DFT results

[r2SCAN] Tl4PbTe3 (I4/mcm, tetragonal): calculated bandgap = 0.45 eV; vs observed: band gap = 0.19 eV (tetragonal, single crystal, ellipsometry / UV-vis diffuse reflectance)
[revTPSS] ScCu2 (I4/mmm, tetragonal): ΔH_f = -0.22 eV/atom
[LAK] B2 iron monoaluminide (remark: in its own antiferromagnetic order): magnetic moment = 0.00 μB per atom
[B3LYP, Reuss's bound, as under hydrostatic pressure] dipotassium magnesium dicarbonate (R-3m, rhombohedral): K_0 = 45 GPa; vs observed: bulk modulus = 57 GPa (single crystal, synchrotron single-crystal XRD in a diamond-anvil cell)
[RPBE] ytterbium (Fm-3m, cubic): volume = 38.6 Å3/atom; vs observed: Yb (P63/mmc): volume = 41.63 Å³/atom (diffraction)
[MS2] PdPb2 (I4/mcm): volume = 22.7 Å3/atom; vs observed: volume = 22.95 Å³/atom (diffraction)
[r2SCAN] manganese thiophosphate (C2/m, monoclinic): energy of cohesion = 3.75 eV/atom
[HSEsol] portlandite (calcium dihydroxide): cell length a = 3.554 angstrom, c lattice constant = 4.801 angstrom; vs observed: a = 3.593, c = 4.918 Å (hexagonal, powder, phase in biochar gasified at 600 C, XRD Rietveld refinement)
[LAK] fluorite-type strontium dichloride: elastic stiffness coefficient c33 = 79.6 GPa, elastic stiffness coefficient c44 = 11.1 GPa, elastic stiffness coefficient c66 = 11.1 GPa; vs observed: C44 = 9.72 GPa
[r2SCAN] fcc calcium metal (Fm-3m, cubic): magnetic moment = 0.00 μB per atom
[HSE06+D3] CsErZnSe3 (Cmcm, orthorhombic): volume = 28.0 Å3/atom; vs observed: volume = 29.45 Å³/atom (153 K, diffraction)
[RPBE] Zn3P2S8 (P-4n2, tetragonal): volume = 23.5 Å3/atom; vs observed: volume = 21.31 Å³/atom (diffraction)
[revPBE] orthorhombic calcium metastannate: cell length a = 5.783 angstrom, lattice constant b = 8.052 angstrom, c lattice constant = 5.617 angstrom; vs observed: a = 3.93 Å (perovskite, cubic perovskite cell, on the paper's own axes)
[PBEsol] MoSi2-type Hf2Cu (I4/mmm, tetragonal): cell length a = 3.138 angstrom, c lattice constant = 11.011 angstrom; vs observed: a = 3.17, c = 11.133 Å (MoSi2 type)
[r2SCAN] alpha-gallium mononitride: high-frequency dielectric constant = 5.42; vs observed: electronic permittivity = 5.5
[r2SCAN+D3] zinc-blende aluminium arsenide (F-43m, cubic): volume = 22.6 Å3/atom; vs observed: volume = 22.67 Å³/atom (diffraction)